DFT results

Calculations on a (0001)-oriented surface of Ni9Al2Ge [P-3m1] (12.2 Å film) with GGA-PBEsol yield a work function Φ of 4.97 eV.
With r²SCAN+D3(BJ), we obtain for the (111) surface of antifluorite Be2B [Fm-3m] (13.2 Å film) a work function Φ of 4.40 eV.
Calculations on diniobium pentoxide (Nb2O5) [Pbam] with GGA-PBEsol yield an average volume per atom of 17.2 Å^3/atom. Experiment gives Nb2O5 (C2/c) a volume of 11.91 Å³/atom (diffraction).
With GGA-PBE, we obtain for the (111) surface of LaB6 [Pm-3m] (11.9 Å film) a mean density of states in a window of roughly ±0.2 eV centred on EF of 0.112 states/eV per atom.
Calculations on 4H hexagonal metallic silver with MACE-MPA-0 (machine-learned potential) yield an average volume per atom of 18.0 Å^3/atom. When it is measured, the volume is 18.04 Å³/atom (diffraction).
With GGA-PBE, we obtain for the (110) surface of VCo2Si [Fm-3m] (8.0 Å film) a surface energy γ of 1.86 J/m².
Calculations on Te_Cl in thallium monochloride (TlCl) [Cmcm] (1 in 12) with GGA-PBEsol yield a substitutional energy of 2.69 eV.
With PBE+D3, we obtain for Ga4TeSeS2 [P3m1] a calculated largest gap near EF of 0.386 eV and a calculated electronic gap between occupied and empty levels of 0.386 eV.
Calculations on MgZnCl4 [C2/m] with DFT-LDA (remark: doubtful: it includes the strain energy of another functional's geometry) yield an E_f of -1.74 eV/atom.
With GGA-PBE, we obtain for Ni2Ga3 [P-3m1] an E_f of -0.42 eV/atom.
With LAK, we obtain for Pt_Cr in NaCrSe2 [R-3m] (14.3% Pt) a net magnetic moment of the simulation cell (spin only) of 17.03 μB and a largest local magnetic moment (spin contribution) of 3.101 μB.
With rev-vdW-DF2, we obtain for a sheet of Sb3GaSe4Te2 [Cm] (1 layer) (remark: doubtful) an electron affinity of 4.92 eV.
With GGA-PBEsol, we obtain for the (111) surface of CuAl3 [Pm-3m] (6.7 Å film) a surface energy γ of 0.90 J/m².
Calculations on Ge_Si in Li4Rh2HgSi [R3m] (1 in 4) with DFT-LDA yield a length of lattice vector a of 4.175 angstrom, a lattice parameter c of 20.87 angstrom, a mean distance between the dopant and its 8 nearest neighbours of 2.522 angstrom and a lattice volume change on a per-atom basis of 0.731 %.
With GGA-PBEsol, we obtain for a (010)-oriented surface of NbWB2 [Amm2] (9.6 Å film) a work function Φ of 4.50 eV.
Calculations on a sheet of Zr2Ti2Te7Se with r²SCAN (remark: doubtful: it includes the strain energy of another functional's geometry) yield a mixing enthalpy ΔH_mix with respect to ZrTiSe4 and ZrTiTe4 in the same 2D structure of 2.237 meV atom⁻¹.
Calculations on V_Si^{×} in beta-tin elemental silicon [I4_1/amd] (32-atom cell, from the pure elements) with r²SCAN (remark: doubtful: it includes the strain energy of another functional's geometry) yield a formation enthalpy of 0.85 eV. In the lab, Si (Fd-3m) shows a vacancy formation energy of 3.6 eV (EPR).
With PBE+D3(BJ), we obtain for Sb_W in NbWSe4 [P-6m2] (1 in 4) a substitutional energy of 3.59 eV.
Calculations on a (110)-oriented surface of RbKCl2 [P4/mmm] (12.5 Å film) with DFT-LDA yield a VBM depth below vacuum of 6.26 eV.
With GGA-PBE, we obtain for MgCdGe2P4 [I-4] (remark: doubtful) a conduction-band effective mass of 0.17 m_e.
With r²SCAN, we obtain for Zn_Ga in Ga2Al3 [C2/m] (1 in 16) (remark: doubtful: it includes the strain energy of another functional's geometry) a substitutional energy of -0.03 eV.
With LAK, we obtain for the (11-20) surface of CuPt-ordered InAlP2 [R3m] (6.1 Å film) an electron affinity of 4.70 eV.
Calculations on lead(II) titanate (PbTiO3) [Amm2] with SevenNet-0 (machine-learned potential) yield an average volume per atom of 13.0 Å^3/atom. Measurements on PbTiO3 (P4mm) find a volume of 12.68 Å³/atom (298 K, diffraction).
With GGA-PBE, we obtain for a neutral Ba vacancy in BaEuSi4 [P-3m1] (24-atom cell) a mean density of states in a window of roughly ±0.4 eV centred on EF of 0.836 states/eV per atom, a spin polarisation in the vicinity of the Fermi level of 52.78 % and a largest local magnetic moment (spin contribution) of 6.671 μB.
Calculations on the (010) surface of CrSb2 [Pnnm] (16.9 Å film) with GGA-PBEsol yield a total magnetic moment per atom of 0.88 μB/atom.
With r²SCAN, we obtain for Cl_Te (next to 2 Hf and 1 Sn) in HfSnTe4 [Imma] (6.25% Cl) a length of lattice vector a of 7.939 angstrom, a b of 8.303 angstrom, a lattice parameter c of 12.23 angstrom, a mean distance between the dopant and its 3 nearest neighbours of 2.906 angstrom and a lattice volume change on a per-atom basis of 0.559 %.
With DFT-LDA, we obtain for Nb2VSnO8 [Imm2] a mean density of states in a window of roughly ±0.4 eV centred on EF of 0.438 states/eV per atom, a spin polarisation in the vicinity of the Fermi level of 39.87 % and a largest local magnetic moment (spin contribution) of 1.682 μB.
With DFT-LDA, we obtain for a (11-20)-oriented surface of ScH2Cl [P6/mmm] (5.4 Å film) a surface energy γ of 0.87 J/m².
With DFT-LDA, we obtain for a neutral Na vacancy (6-fold site) in Na3AlGeSe [Cc] (24-atom cell) a net magnetic moment of the simulation cell (spin only) of 0.907 μB and a largest local magnetic moment (spin contribution) of 0.129 μB.
Calculations on a (010)-oriented surface of Ti2CSi [Pmc2_1] (9.4 Å film) with GGA-PBEsol yield a work function Φ of 4.30 eV.
Calculations on a (010)-oriented surface of YSc2AlN4 [C2/m] (6.4 Å film) with GGA-PBEsol yield a calculated direct band gap of 1.217 eV.
Calculations on BaCuCoAs2 [I-4m2] with GGA-PBE yield an E_f of -0.50 eV/atom.